We ran PBE on M'-YTaO4 (space group P2/c) (+1% biaxial strain in the (010) plane) and found that its a-axis lattice constant is 5.196 Å, its cell length b is 5.477 Å, its cell parameter along the c axis is 5.386 Å, its ρ_calc is 7.279 g/cm³, its nearest-neighbor distance averaged over all atoms is 1.995 Å and its min. Y–1NN distance is 2.316 Å. When YTaO4 (M' monoclinic, P2/c) is measured, the density is 7.55 g/cm³ (lightly doped phosphor). When YTaO4 (P2/c) is measured, a = 5.109, c = 5.296 Å (powder, synchrotron X-ray diffraction, on the paper's own axes).
We ran PBEsol on HfZr3O8 (space group Amm2) (+1% uniaxial strain along [100]) and found that its a-axis lattice constant is 3.615 Å, its cell length b is 7.112 Å, its cell parameter along the c axis is 10.32 Å, its ρ_calc is 7.260 g/cm³, its nearest-neighbor distance averaged over all atoms is 2.071 Å and its min. Hf–1NN distance is 2.058 Å.
We ran PBEsol on La₈Te (space group P-62m) (under biaxial strain of +1.5% in the (11-20) plane) and found that its a-axis lattice constant is 9.656 Å, its cell parameter along the c axis is 3.886 Å, its ρ_calc is 6.654 g/cm³, its nearest-neighbor distance averaged over all atoms is 3.378 Å, its min. Te–1NN distance is 3.225 Å and its longest Te–X distance (X = first-shell neighbor) is 3.886 Å.
When rock-salt lead monotelluride (under 2 GPa) is calculated with PBEsol, the a-axis lattice constant is 6.356 Å, the ρ_calc is 8.661 g/cm³, the nearest-neighbor distance averaged over all atoms is 3.178 Å, the min. Pb–1NN distance is 3.178 Å, the longest Pb–X distance (X = first-shell neighbor) is 3.178 Å and the volume change is -3.995 %. As measured, PbTe (NaCl structure, Fm-3m) at ambient pressure has a density of 8.25 g/cm³. As measured, PbTe (cubic NaCl type, Fm-3m) at ambient pressure has a = 6.45 Å (300 K).
When elemental silicon-II (+4.5% uniaxial deformation along [110]) is calculated with PBEsol, the a-axis lattice constant is 4.867 Å, the cell parameter along the c axis is 2.583 Å, the ρ_calc is 3.052 g/cm³, the nearest-neighbor distance averaged over all atoms is 2.518 Å, the min. Si–1NN distance is 2.518 Å and the longest Si–X distance (X = first-shell neighbor) is 2.583 Å. In experiments on unstrained Si (diamond, Fd-3m), the density is 2.3296 g/cm³ (298 K, X-ray density).
When titanium(IV) oxide-B (-1.5% uniaxial deformation along [010]) is calculated with PBEsol, the a-axis lattice constant is 12.26 Å, the cell length b is 3.678 Å, the cell parameter along the c axis is 6.563 Å, the ρ_calc is 3.753 g/cm³, the nearest-neighbor distance averaged over all atoms is 1.846 Å and the min. Ti–1NN distance is 1.767 Å. In the lab, TiO2 (C2/m) shows a = 12.179, b = 3.741, c = 6.525 Å (powder, diffraction, on the paper's own axes). In the lab, unstrained TiO2 (TiO2(B), monoclinic, C2/m) shows a density of 3.73 g/cm³.
We ran PBE on Al₂Ti₄CN (space group P-3m1) and found that its a-axis lattice constant is 3.036 Å, its cell parameter along the c axis is 13.68 Å, its ρ_calc is 4.131 g/cm³, its nearest-neighbor distance averaged over all atoms is 2.286 Å, its min. C–1NN distance is 2.102 Å and its longest C–X distance (X = first-shell neighbor) is 2.102 Å. Experimentally, Ti2AlC0.5N0.5 (alloy, hexagonal, P63/mmc) has a density of 4.2 g/cm³ (polycrystal, experimental density).
When MoWO₆ (space group Pmm2) is calculated with PBEsol, the a-axis lattice constant is 3.757 Å, the cell length b is 7.471 Å, the cell parameter along the c axis is 3.954 Å, the ρ_calc is 5.623 g/cm³ and the nearest-neighbor distance averaged over all atoms is 1.812 Å.
We ran PBEsol on AlInSb₂ (space group P-4m2) (+0.8% uniaxial deformation along [001]) and found that its a-axis lattice constant is 4.461 Å, its cell parameter along the c axis is 6.352 Å, its ρ_calc is 5.062 g/cm³, its nearest-neighbor distance averaged over all atoms is 2.710 Å, its min. Al–1NN distance is 2.681 Å and its longest Al–X distance (X = first-shell neighbor) is 2.681 Å.
We ran PBE on Tl₂V₃Sc₃C₂ (space group P-4m2) (under biaxial strain of +0.5% in the (110) plane) and found that its a-axis lattice constant is 4.349 Å, its cell parameter along the c axis is 8.615 Å, its ρ_calc is 7.343 g/cm³, its nearest-neighbor distance averaged over all atoms is 2.313 Å, its min. Sc–1NN distance is 2.174 Å and its longest Sc–X distance (X = first-shell neighbor) is 2.262 Å.
When Fe₁₃Tb₄B₄ (space group Cmmm) is calculated with PBE, the a-axis lattice constant is 12.24 Å, the cell length b is 12.27 Å and the cell parameter along the c axis is 3.963 Å.
We ran PBEsol on PdPtTe₄ (space group C2/m) and found that its a-axis lattice constant is 12.37 Å, its cell length b is 4.038 Å, its cell parameter along the c axis is 7.000 Å, its ρ_calc is 9.339 g/cm³, its nearest-neighbor distance averaged over all atoms is 2.692 Å and its angle β between the conventional lattice vectors a and c is 124.4 deg.